HSE06@PBE run on MgZnO₂ [P4̄m2] finished: calculated direct band gap = 3.867 eV [experiment: MgZnO2 (alloy, P63mc): band gap 4.5 eV (film)]
PET-OMAD-S (machine-learned potential) run on B2Te5 [I4/m] finished: average volume per atom = 25 Å³ per atom
HSE03 run on PbMnCl₂I₂, nanosheet, under an in-plane biaxial strain of +1.2% finished: electron affinity (EA) = 3.2 eV
PET-MAD-S 1.6+D3(BJ) (machine-learned potential) run on LiHgP [F4̄3m], +1% (111) biaxial strain finished: minimum optical phonon frequency ω_min at the Γ point (imaginary modes negative) = 143.9 cm⁻¹
DFT-r2SCAN run on Sn3SiO8 [C2/m] finished: CBM effective mass = 0.25 m0
DFT-r2SCAN run on RhIrO4 [Cmmm] finished: electronic DOS in a window of about ±0.2 eV centered on the Fermi energy = 0.501 states/eV per atom
PBE+rVV10L run on TiPtS4 [P2/m], at 3 GPa finished: average volume per atom = 18 Å³ per atom
DFT-PBE run on GeSiO₄ [P2₁/c], [001] axis strained by +2%, remaining dimensions unchanged finished: CBM effective mass = 0.32 m0